{"compound": "ClLiO6Pd", "space_group": "P312", "system": "neutral native Pd interstitial, 27-atom cell, from the pure elements", "method": "PET-OMat-S+D3(BJ) (machine-learned potential)", "formation energy [eV]": -2.78}
{"compound": "CoNi2Al3", "space_group": "P-3m1", "system": "(10-10) surface, 10.5 Å film", "method": "PBE", "work function φ [eV]": 4.22}
{"compound": "AsIn6Sb5", "space_group": "P3m1", "method": "LDA", "remark": "doubtful: it includes the strain energy of another functional's geometry", "heat of formation [eV atom⁻¹]": -0.08}
{"compound": "BN", "space_group": "P-6m2", "system": "two-dimensional crystal, 2 layers", "method": "r2SCAN+rVV10", "cleaving energy [J/m2]": 0.40}
{"compound": "Hg6SeTe5", "space_group": "Cm", "system": "(010) surface, 13.7 Å film", "method": "PBEsol", "avg. NN distance rNN [Å]": 2.729, "vertical distance between the film's topmost and bottommost nuclei [Å]": 11.91, "min. internuclear distance [Å]": 2.613}
{"compound": "CuSe2O5", "space_group": "P-1", "system": "Bi substituting for Cu, 1 in 4", "method": "PBEsol+U", "remark": "doubtful: the moment doesn't fit the electron count, so bands are partly filled on this k-mesh", "calculated widest band gap in the vicinity of the Fermi level [eV]": 1.182, "calculated electronic gap between occupied and empty levels [eV]": 0.000}
{"compound": "AsInNi6", "space_group": "P4/mmm", "system": "neutral In on the As site, 32-atom cell, from the pure elements", "method": "WC", "remark": "doubtful: it includes the strain energy of another functional's geometry", "formation energy [eV]": 0.73}
{"compound": "Cs4S2SnTe2", "space_group": "Cmm2", "method": "r²SCAN", "remark": "doubtful: it includes the strain energy of another functional's geometry", "heat of formation [eV atom⁻¹]": -1.07}
{"compound": "Na2NbO6Sb", "space_group": "R3", "method": "PBE", "heat of formation [eV atom⁻¹]": -2.06}
{"compound": "CoSi", "system": "(001) slab, about 9 Å thick, with Ru for the outermost Co", "method": "PBEsol", "avg. NN distance rNN [Å]": 2.300, "thickness between the outermost atoms [Å]": 7.649, "shortest interatomic distance between a substituted site and the remainder of the film [Å]": 2.352}
{"compound": "FeSi-type RuSi", "space_group": "P2_13", "method": "PBE0", "remark": "doubtful: the step to a band edge, which was taken from another method's bands, may not hold here", "calculated energy gap [eV]": 1.33, "measured": "band gap 0.26 eV (electrical transport)"}
{"compound": "CuAu-ordered Ga0.5Al0.5As", "method": "PBEsol", "V/N [Å3/atom]": 22.8}
{"compound": "ordered Sc0.6Ga0.2Al0.2N", "space_group": "Cm", "system": "neutral N vacancy (next to 1 Al and 5 Sc), 30-atom cell", "method": "r²SCAN", "average outward movement of the atoms coordinating the defect site [Å]": 0.067, "maximum host-atom displacement [Å]": 0.100}
{"compound": "PbFBr", "space_group": "P4/nmm", "system": "sheet, 2 layers", "method": "r2SCAN+rVV10", "ionization potential (IP) [eV]": 7.41}
{"compound": "Co2FePt3(010) surface", "space_group": "C2/m", "system": "3.8 Å film", "method": "PBE", "D(E) averaged from about 0.2 eV below to about 0.2 eV above EF [states/eV per atom]": 1.170, "spin polarization near EF [%]": -68.29, "largest on-site spin moment [Bohr magnetons]": 3.147}
{"compound": "MnZn", "space_group": "Pm-3m", "method": "PBEsol", "V/N [Å3/atom]": 12.7, "measured": "volume 14.47 Å³/atom (diffraction)"}
{"compound": "La2Y2Lu2O9", "space_group": "P3m1", "system": "F substituting for O (next to 3 La and 1 Lu), 1 in 27", "method": "PBE", "a-axis length [Å]": 3.740, "unit cell dimension c [Å]": 18.03, "doped-site bond distance d_avg, averaged over the 4 nearest neighbours [Å]": 2.388, "change in cell volume per atom [%]": 0.659}
{"compound": "FeNiB2", "space_group": "Pmc21", "system": "(010) surface, 11.8 Å film", "method": "PBE", "remark": "doubtful", "specific surface energy [J/m2]": 2.69}
{"compound": "AuInO2(10-10) surface", "space_group": "R-3m", "system": "4.8 Å film", "method": "PBEsol", "specific surface energy [J/m2]": 1.37}
{"compound": "Te2Ti(001) surface", "space_group": "Fd-3m", "system": "10.8 Å film", "method": "PBE", "calculated energy gap [eV]": 0.00, "measured": "bulk Te2Ti (P-3m1): band gap 0 eV (metallic, no gap)"}
{"compound": "beta-MoSi2(0001) surface", "space_group": "P6_222", "system": "6.6 Å film", "method": "r²SCAN", "work function φ [eV]": 4.12, "measured": "MoSi2 (I4/mmm): work function 4.73 eV"}
{"compound": "ordered In0.5Ga0.5AlO3", "space_group": "Cm", "method": "HSE06", "calculated widest band gap in the vicinity of the Fermi level [eV]": 4.535, "calculated electronic gap between occupied and empty levels [eV]": 4.535}
{"compound": "ordered In0.5Ga1.5O3", "space_group": "R3", "method": "PBEsol", "calculated density [g/cc]": 6.686, "avg. NN distance rNN [Å]": 1.956, "a-axis length [Å]": 5.136, "unit cell dimension c [Å]": 13.70, "average nearest-neighbor distance around Ga (CN = 6) [Å]": 2.017, "average nearest-neighbor distance around In (CN = 6) [Å]": 2.178}
{"compound": "ordered W0.25Mo0.75Te2", "space_group": "Pm", "method": "r2SCAN+D3(BJ)", "D(E) averaged from about 0.4 eV below to about 0.4 eV above EF [states/eV per atom]": 0.274}
{"compound": "CoHfNiSi2(010) surface", "space_group": "C2/m", "system": "7.4 Å film", "method": "r²SCAN", "avg. NN distance rNN [Å]": 2.320, "vertical distance between the film's topmost and bottommost nuclei [Å]": 5.935, "min. internuclear distance [Å]": 2.196}
{"compound": "Ga6NP5", "space_group": "Cm", "method": "MACE-MPA-0 (machine-learned potential)", "V/N [Å3/atom]": 18.9}
{"compound": "Co2MoSi2Ti", "space_group": "Pmn2_1", "method": "SevenNet-0 (machine-learned potential)", "heat of formation [eV atom⁻¹]": -0.74}
{"compound": "Al4BaPbTe8", "space_group": "P422", "system": "neutral Al vacancy (site 2 of 2), 28-atom cell", "method": "HSE06", "calculated widest band gap in the vicinity of the Fermi level [eV]": 0.886, "calculated electronic gap between occupied and empty levels [eV]": 0.316, "net spin magnetisation per cell [Bohr magnetons]": 1, "largest on-site spin moment [Bohr magnetons]": 0.237}
{"compound": "C2GePb3(11-20) surface", "space_group": "P3m1", "system": "6.0 Å film", "method": "PBE+D3", "ionization potential (IP) [eV]": 3.58}
{"compound": "C2SiW(11-20) surface", "space_group": "R3m", "system": "9.3 Å film", "method": "PBEsol", "work function φ [eV]": 4.72}
{"compound": "ordered Hg0.5Zn0.5S(11-20) surface", "space_group": "P3m1", "system": "5.9 Å film", "method": "PBE", "specific surface energy [J/m2]": 0.22}
{"compound": "rutile F2Mg(110) surface", "space_group": "P4_2/mnm", "system": "9.8 Å film", "method": "PET-MAD-S 1.6 (machine-learned potential)", "specific surface energy [J/m2]": 0.80}